Calculated properties

* RbHgScF6 (P312): DFT (r2SCAN) volume 19 Å³/atom
* hexagonal ScInS2 (#194): HSE03 volume 23 Å³/atom
* monoclinic TiCr5 (#12): MACE-MPA-0 (machine-learned potential) volume 12 Å³/atom
* orthorhombic ordered Mg0.5Cd0.25Zn0.25Te (#25): hybrid DFT (HSE06) volume 33 Å³/atom
* trigonal Ge3Si2C (#156), -0.5% biaxial strain in the (10-10) plane: HISS volume 18 Å³/atom
* monoclinic Cd4Hg2S3TeSe2 (#8): Stillinger-Weber (force field) volume 27 Å³/atom
* tetragonal Ti4HfRu (#123): hybrid DFT (HSE06) volume 17 Å³/atom
* tetragonal Ba4MgIn (#123): hybrid DFT (HSE06) volume 50 Å³/atom
* monoclinic AgGaSeTe (#9), at 3 GPa: hybrid DFT (HSE06) volume 26 Å³/atom
* SrTeF6 (Fm-3m): hybrid DFT (HSE06) volume 23 Å³/atom
* cubic Fr2PdH6 (#225), at 3 GPa: DFT-PBEsol volume 17 Å³/atom
* tetragonal MoOCl4 (molybdenum oxytetrachloride) (#79): rVV10 volume 23 Å³/atom
* cubic SnS2 (tin disulfide) (#227): DFT (LDA) volume 22 Å³/atom
* tetragonal ordered ZrIn0.5Al0.5 (#123), -1% biaxial strain in the (100) plane: DFT (LDA) volume 19 Å³/atom
* rhombohedral TlAlPAs (#160): DFT (r2SCAN) volume 25 Å³/atom
* MgZnS2 (P3m1), at 8 GPa: DFT (r2SCAN) volume 19 Å³/atom
* cubic CsAu (cesium auride) (#225): DFT (r2SCAN) volume 48 Å³/atom; vs observed: CsAu (Pm-3m): volume 38.60 Å³/atom (293 K, diffraction)
* rhombohedral Cd2HgO3 (#166): SevenNet-0 (machine-learned potential) volume 16 Å³/atom
* B1 strontium oxide, +0.8% biaxial strain in the (001) plane: r²SCAN+D3(BJ)-ATM volume 17 Å³/atom; vs observed: unstrained SrO (Fm-3m): volume 17.19 Å³/atom (298 K, diffraction)
* monoclinic ordered W0.5Mo0.5Se2 (#8), at 4 GPa: vdW-DF-cx volume 19 Å³/atom
* rhombohedral Ag4CaAs2 (#166): hybrid DFT (HSE06) volume 20 Å³/atom
* monoclinic TiVGe2Si2 (#5): MACE-MPA-0 (machine-learned potential) volume 14 Å³/atom
* tetragonal ordered AgGa0.5Al0.5S2 (#82): PET-OMAD-S (machine-learned potential) volume 21 Å³/atom
* L12 AlCu3 (Pm-3m): rVV10 volume 13 Å³/atom